DFT results

SevenNet-0 (machine-learned potential) run on PbGeTeO6 (space group P312) (remark: without LO-TO splitting) finished: ω_max(Γ) = 650 cm-1
r2SCAN+D3(BJ) run on 1T-palladium diselenide (space group P-3m1), at 4 GPa (remark: without LO-TO splitting) finished: ω_max(Γ) = 237 cm-1; vs experiment: PdSe2 (orthorhombic puckered pentagonal layered, Pbca) at ambient pressure: highest zone-centre phonon = 271.5 cm⁻¹ (300 K, Raman)
r2SCAN meta-GGA run on ZnCd2C3N6 (space group C2/m), -1% biaxial strain in the (010) plane (remark: without LO-TO splitting) finished: ω_max(Γ) = 2060 cm-1
optPBE-vdW run on A15 V3Pd (remark: without LO-TO splitting) finished: ω_max(Γ) = 256 cm-1
MACE-MPA-0 (machine-learned potential) run on MgZnCdHgSe4 (space group I-4) (remark: without LO-TO splitting) finished: ω_max(Γ) = 249 cm-1
HSE06+D3 run on methane (CH4) (space group C2/c) (remark: without LO-TO splitting) finished: ω_max(Γ) = 3171 cm-1
r2SCAN meta-GGA run on ordered NbAs0.5P0.5 (space group Pc) (remark: without LO-TO splitting) finished: ω_max(Γ) = 365 cm-1
r2SCAN meta-GGA run on AlTlSb2 (space group I-42d) (remark: without LO-TO splitting) finished: ω_max(Γ) = 306 cm-1
MACE-MPA-0 (machine-learned potential) run on TiIr2Ga (space group I4/mmm) (remark: without LO-TO splitting) finished: ω_max(Γ) = 232 cm-1
PET-OMAD-S (machine-learned potential) run on In4PAs2Sb (space group P-4m2) (remark: without LO-TO splitting) finished: ω_max(Γ) = 291 cm-1
HSE06 hybrid DFT run on TaNb2Cr2Mo (space group Cmmm) (remark: without LO-TO splitting) finished: ω_max(Γ) = 277 cm-1
SevenNet-l3i5 (machine-learned potential) run on Bi2Sn3Sb6 (space group R3m) (remark: without LO-TO splitting) finished: ω_max(Γ) = 132 cm-1